DFT results

Crystal, Symmetry, Case, Method, Remark, Result, lab value
15R-zinc sulphide, -, -0.75% uniaxial deformation along [0001], DFT-r2SCAN, -, hole effective mass (harmonic mean over directions) 0.445 m₀; strain-induced change in total energy 0.444 meV atom⁻¹; axial stress under uniaxial loading (tensile positive) -0.902 GPa, "unstrained ZnS (phase not stated): hole mass 0.58 m_e (300 K, zincblende and wurtzite not distinguished)"
GdMnRuSi₂, I-4m2, -, DFT-PBEsol, -, volume per atom 16.0 Å^3/atom, -
In2BiS, P4/mmm, -, GAM, -, volume per atom 30.4 Å^3/atom, -
Ba₂LaO₆Ru, R-3, +3% uniaxial deformation along [0001], DFT-HSE06, -, volume per atom 15.7 Å^3/atom, unstrained Ba2LaO6Ru (P-1): volume 15.59 Å³/atom (diffraction)
Cu₄Ge, P4/nbm, -, DFT-r2SCAN, doubtful, density of states N(E) averaged over approximately EF ± 0.2 eV 0.243 states/eV per atom, -
C₁₈H₁₆Cl₂N₄Pd, P-1, under 1 GPa pressure, EV93, doubtful, hole effective mass (harmonic mean over directions) 7.897 m₀, -
Na3VTe4, P-43m, on the lattice of Ag3VTe4, B1WC, -, calculated band gap 1.68 eV, -
ferroelectric orthorhombic zirconium dioxide, -, -, PET-MAD-S 1.6 (machine-learned potential), -, volume per atom 11.4 Å^3/atom, volume 11.28 Å³/atom (diffraction)
ordered In₀.₆₂₅Ga₀.₃₇₅Te, Pm, (001)-plane biaxial strain: +1%, DFT (LDA), -, "average in-plane normal stress (+ tensile, − compressive) 0.955 GPa", -
Mn₄Si₇, P-4c2, -0.8% uniaxial deformation along [001], HISS, doubtful, hole effective mass (harmonic mean over directions) 1.529 m₀, -
Mg₂P₄Sr₃, C2/m, (100)-plane biaxial strain: +1%, r²SCAN0, doubtful, calculated band gap 1.37 eV, -
CaHfN₂, Imma, P-1 configuration, WC+SOC, -, density of states N(E) averaged over approximately EF ± 0.4 eV 0.116 states/eV per atom, -
ordered Hf₀.₇₅Ti₀.₂₅P, P3m1, -, DFT-PBEsol, -, volume per atom 16.9 Å^3/atom, -
CoFePd₆, P4/mmm, (001)-plane biaxial strain: -1.5%, DFT-HSE06, -, calculated band gap 0.00 eV, -
Ni₄PdPt₃, P4mm, -, DFT-HSE06, -, density of states N(E) averaged over approximately EF ± 0.2 eV 0.418 states/eV per atom; spin polarization P close to the Fermi level -41.51 %; maximum atom-resolved spin moment 1.266 μ_B, -
Fe₆MoTi₅, Immm, +1.2% uniaxial deformation along [100], DFT-r2SCAN, doubtful, magnetic moment per atom 0.18 μ_B/atom, -